formula & system & expt. & theory & lowest zone-center optical phonon frequency (negative if imaginary) [cm⁻¹] & relative permittivity ε$_r$ (electronic contribution, averaged over directions) & direction-averaged n(0) \\
\hline
corundum-type indium(III) oxide & -0.75% biaxial strain in the (11-20) plane & unstrained In2O3 (Ia-3): electronic permittivity = 3.95, refractive index = 2.093 (at 589.3 nm, minimum-deviation prism) & r2SCAN & 128.9 & 4.452 & 2.110 \\